Crystal & Symmetry & Case & Method & Remark & Result & experiment \\
\hline
Al2B2PAs3 & Cm & - & hybrid DFT (HSE06) & - & ΔHf -0.17 eV atom⁻¹ & - \\
ScAuO₂ & R3̄m & +2% biaxial strain in the (0001) plane & PBEsol on HSE06 bands + spin-orbit coupling & - & isotropically averaged electron mobility μe at room temperature 125.3 cm² V⁻¹ s⁻¹; 300 K electron mobility averaged within the strain plane 152.7 cm² V⁻¹ s⁻¹; mobility of electrons along the normal to the strained plane at room temperature 70.56 cm² V⁻¹ s⁻¹; isotropically averaged hole mobility (T = 300 K) 58.52 cm² V⁻¹ s⁻¹; average hole mobility in the strained plane at room temperature 75.37 cm² V⁻¹ s⁻¹; p-type carrier mobility at room temperature, perpendicular to the plane of applied strain 24.80 cm² V⁻¹ s⁻¹ & - \\
NbMoCN & R3m & - & DFT (r2SCAN) & without LO-TO splitting & ω_max(Γ) 696 cm⁻¹ & - \\
K₂CdSnBi₂ & P3m1 & - & hybrid DFT (HSE06) & - & volume per atom 40.9 Å³ per atom & - \\
CsInW₂O₈ & P3̄m1 & -1% biaxial strain in the (10-10) plane & HSE06+BSE & - & Eb (lowest direct exciton) 2.347 eV; lowest dipole-allowed exciton energy 4.594 eV; BSE refractive index at 589 nm 1.771 & - \\
BeZn5Se6 & P3m1 & - & hybrid DFT (HSE06) & - & calculated energy gap 2.64 eV & - \\
Mo₃AlGa₂Sb₃ & Fmm2 & -2.4% biaxial strain in the (100) plane & r²SCAN+SOC & - & N(E) within ~0.2 eV of EF 0.096 states/eV per atom; strain energy per atom 25.12 meV/atom; ⟨σ∥⟩ (tension positive) -10.41 GPa & - \\
TiGe3C4 & R3m & on the lattice of TiSi3C4 & hybrid DFT (HSE06) & - & calculated energy gap 1.58 eV & - \\
Cd4SSe2Te & R3m & +2% biaxial strain in the (10-10) plane & DFT-PBEsol & - & strain energy per atom 4.819 meV/atom; ⟨σ∥⟩ (tension positive) 1.344 GPa & - \\
PbAl₂SnO₆ & Amm2 & - & hybrid DFT (HSE06) & doubtful: it includes the strain energy of another functional's geometry & ΔHf -2.10 eV atom⁻¹ & - \\
ZrRh₂ & Fd3̄m & - & vdW-DF-cx & - & volume per atom 16.2 Å³ per atom & - \\
NbMn₄Pb & F4̄3m & - & MACE-MPA-0 (machine-learned potential) & - & polycrystalline shear modulus in the Voigt-Reuss-Hill approximation 46.61 GPa; Hill Young's modulus EH 127.5 GPa; elastic tensor component C11 218.3 GPa; elastic tensor component C12 131.5 GPa; elastic tensor component C44 48.87 GPa; VRH Poisson's ratio 0.368 & - \\
RbCu₂VS₄ & Ama2 & +2.25% shear strain between [100] and [010] & hybrid DFT (HSE06) & - & calculated Eg (direct) 2.271 eV; strain energy per atom 0.223 meV/atom; tangential stress 0.137 GPa & unstrained RbCu2VS4 (Ama2): band gap 1.45 eV (optical measurement) \\
PtGe₂ & Fm3̄m & on the lattice of PtSn2 & optB86b-vdW & - & N(E) within ~0.2 eV of EF 0.576 states/eV per atom; mean magnitude of the group velocity on the Fermi surface 6.971 10⁵ m/s & - \\
Na2LaBiTe4 & P2/m & - & DFT-PBEsol & - & volume per atom 32.8 Å³ per atom & - \\
Sc₂GaN₃ & P3̄m1 & +1% biaxial strain in the (0001) plane & DFT (r2SCAN) & - & lattice constant a 3.174 Å; unit cell dimension c 7.523 Å; ρ 5.100 g/cc; average nearest-neighbor distance 2.209 Å; distance from nitrogen to the closest atom in its first coordination shell 2.179 Å; maximum first-shell N–neighbour separation r_max 2.252 Å & - \\
Cd₅SSeTe₃ & R3m & - & DFT (r2SCAN) & - & me* 0.10 m_e & - \\
AgIn2Au & I4mm & - & hybrid DFT (HSE06) & - & N(E) within ~0.2 eV of EF 0.279 states/eV per atom; mean magnitude of the group velocity on the Fermi surface 11.27 10⁵ m/s & - \\
ZrTaS4 & Cm & - & rVV10 & - & ΔHf -1.29 eV atom⁻¹ & - \\
Sn₅S₂Te₃ & Cm & - & DFT (r2SCAN) & - & lowest optical phonon frequency at Γ (imaginary shown as negative) 34.52 cm⁻¹ & - \\
Ruddlesden–Popper Sr₃Ti₂O₇ & - & -1.6% biaxial strain in the (001) plane & rigid-ion Morse (force field) & - & volume per atom 12.9 Å³ per atom & unstrained Sr3Ti2O7 (I4/mmm): volume 12.92 Å³/atom (diffraction) \\
Ca₂Ga₃Al & Cm & - & PET-OMAD-S (machine-learned potential) & - & volume per atom 20.7 Å³ per atom & - \\
BaCaCu₄In₂ & Pmm2 & - & HSE12s & - & volume per atom 22.5 Å³ per atom & - \\
Ba2NF & R-3m & at 8 GPa & DFT (r2SCAN) & - & volume per atom 20.4 Å³ per atom & - \\
Zn₂Sn₂AsSb₃ & C2 & - & hybrid DFT (HSE06) & - & ΔHf -0.15 eV atom⁻¹ & - \\
NbRh2 & Cmcm & on the lattice of WRh2 & r²SCAN+rVV10 & - & calculated energy gap 0.00 eV & - \\
K2NaLiZn2Se4 & C222 & - & DFT-PBEsol & - & ΔHf -0.96 eV atom⁻¹ & - \\
TiWSSe₃ & P3m1 & - & DFT (LDA) & - & N(E) within ~0.2 eV of EF 0.333 states/eV per atom & - \\
Y₂Pt₂Sn & Immm & - & MACE-MPA-0 (machine-learned potential) & - & polycrystalline shear modulus in the Voigt-Reuss-Hill approximation 31.22 GPa; Hill Young's modulus EH 85.10 GPa; VRH Poisson's ratio 0.363; vL (polycrystal) 3.767 km/s; vt (polycrystal) 1.747 km/s; θD from the mean sound velocity 208.1 K & - \\
Sn₃SeS₅ & P3m1 & - & PET-MAD-S 1.6+D3(BJ) (machine-learned potential) & without LO-TO splitting & ω_max(Γ) 366 cm⁻¹ & - \\
ScCo₂BSi & I4mm & - & DFT-PBEsol & without LO-TO splitting & ω_max(Γ) 557 cm⁻¹ & - \\
BaPbF₆ & R3̄m & - & hybrid DFT (HSE06) & - & calculated energy gap 5.31 eV & - \\